Simulation summary

Formula; Space group; Case; measured; Functional; Remark; Result
YbMg2SbBi; P3m1; -2.25% uniaxial strain along [0001]; -; GGA-PBE; doubtful; "lattice parameter c 7.434 Å; maximum first-shell Mg–neighbour separation r_max 3.371 Å"
P-gold(I) bromide; -; [100] axis strained uniaxially by -1.5%; "unstrained AuBr (P42/ncm): a = 4.296, c = 12.146 Å (diffraction); unstrained AuBr (phase not stated): density 7.9 g/cm³"; PBE+D3(BJ); -; "lattice parameter c 12.46 Å; density 8.472 g/cm³; mean NN distance 2.494 Å; minimum distance from Br to its nearest neighbors 2.494 Å; maximum first-shell Br–neighbour separation r_max 2.494 Å; mean transverse strain ε_trans 0.590 %"
Ge3SiO8; R-3; -3% biaxial strain in the (10-10) plane; -; r²SCAN; -; "lattice parameter c 7.904 Å; density 6.501 g/cm³; mean NN distance 1.820 Å; minimum distance from Ge to its nearest neighbors 1.848 Å; maximum first-shell Ge–neighbour separation r_max 1.954 Å; ε_⊥ (normal to the (10-10) plane) 1.891 %"
PtPdSi; P63/mmc; -; -; GGA-PBE; doubtful; lattice parameter c 5.796 Å
Mg2CdZnO4; P4/mmm; -0.5% biaxial strain in the (100) plane; -; GGA-PBE; -; "lattice parameter c 4.433 Å; density 5.481 g/cm³; mean NN distance 2.216 Å; minimum distance from O to its nearest neighbors 2.216 Å; maximum first-shell O–neighbour separation r_max 2.239 Å; ε_⊥ (normal to the (100) plane) 0.489 %"
IGZO (InGaZnO4); R3m; [11-20] axis strained uniaxially by -2%; InGaZnO4 (R-3m): density 6.1 g/cm³ (single crystal, epitaxial film, X-ray reflectivity); GGA-PBEsol; -; "lattice parameter c 25.94 Å; density 6.399 g/cm³; mean NN distance 1.980 Å; minimum distance from Ga to its nearest neighbors 1.902 Å; maximum first-shell Ga–neighbour separation r_max 1.979 Å; mean transverse strain ε_trans 0.698 %"
ordered Hf0.2Zr0.8O2; I4/m; +1.5% (100) biaxial strain; -; GGA-PBE; -; "lattice parameter c 5.189 Å; density 6.857 g/cm³; mean NN distance 2.212 Å; minimum distance from O to its nearest neighbors 2.207 Å; maximum first-shell O–neighbour separation r_max 2.248 Å; ε_⊥ (normal to the (100) plane) -0.992 %"
TiSnAs2Te2; Imm2; -; -; GGA-PBE; doubtful; lattice parameter c 13.91 Å
lead iron niobium oxide Pb2FeNbO6; P4/mmm; -0.75% (100) biaxial strain; unstrained PbNb0.5Fe0.5O3 (alloy, rhombohedral perovskite, R3m): density 8.47 g/cm³ (ceramic, 298 K, X-ray density, X-ray diffraction); GGA-PBEsol; -; "lattice parameter c 7.848 Å; density 8.942 g/cm³; mean NN distance 2.095 Å; minimum distance from O to its nearest neighbors 1.957 Å; maximum first-shell O–neighbour separation r_max 1.987 Å; ε_⊥ (normal to the (100) plane) 0.533 %"
MgGeTi2O6; R3; +1.5% biaxial strain in the (11-20) plane; -; GGA-PBEsol; -; "lattice parameter c 14.43 Å; density 4.339 g/cm³; mean NN distance 1.922 Å; minimum distance from O to its nearest neighbors 1.855 Å; maximum first-shell O–neighbour separation r_max 2.446 Å; ε_⊥ (normal to the (11-20) plane) -1.357 %"
rutile germanium dioxide; -; -1% (100) biaxial strain; unstrained GeO2 (tetragonal, P42/mnm): a = 4.4, c = 2.9 Å, density 6.24 g/cm³; GGA-PBE; -; "lattice parameter c 2.879 Å; density 5.989 g/cm³; mean NN distance 1.891 Å; minimum distance from O to its nearest neighbors 1.891 Å; maximum first-shell O–neighbour separation r_max 1.950 Å; ε_⊥ (normal to the (100) plane) 1.144 %"
Mg2TiGeO6; R3; -2.4% (10-10) biaxial strain; -; GGA-PBE; -; "lattice parameter c 13.59 Å; density 4.407 g/cm³; mean NN distance 1.897 Å; minimum distance from Mg to its nearest neighbors 2.009 Å; maximum first-shell Mg–neighbour separation r_max 2.205 Å; ε_⊥ (normal to the (10-10) plane) 1.810 %"
ZrSi5N8; I-4; [100] axis strained uniaxially by -1.6%; -; GGA-PBE; -; "lattice parameter c 6.633 Å; density 3.817 g/cm³; mean NN distance 1.767 Å; minimum distance from N to its nearest neighbors 1.709 Å; maximum first-shell N–neighbour separation r_max 1.830 Å; mean transverse strain ε_trans 0.609 %"
copper indium telluride CuIn2Te4; I-4; +2% (100) biaxial strain; -; GGA-PBEsol; -; "lattice parameter c 12.26 Å; density 6.107 g/cm³; mean NN distance 2.622 Å; minimum distance from In to its nearest neighbors 2.800 Å; maximum first-shell In–neighbour separation r_max 2.817 Å; ε_⊥ (normal to the (100) plane) -2.408 %"
ordered GaP0.2Sb0.8; P4/mmm; at 1.5 GPa; -; r²SCAN; doubtful; "lattice parameter c 16.44 Å; minimum distance from Sb to its nearest neighbors 2.994 Å; maximum first-shell Sb–neighbour separation r_max 3.588 Å"
ordered Na0.5Li0.5TaO3; R3; [11-20] axis strained uniaxially by -4.5%; -; GGA-PBE; -; "lattice parameter c 14.08 Å; density 7.107 g/cm³; mean NN distance 1.971 Å; minimum distance from O to its nearest neighbors 1.904 Å; maximum first-shell O–neighbour separation r_max 2.275 Å; mean transverse strain ε_trans 1.055 %"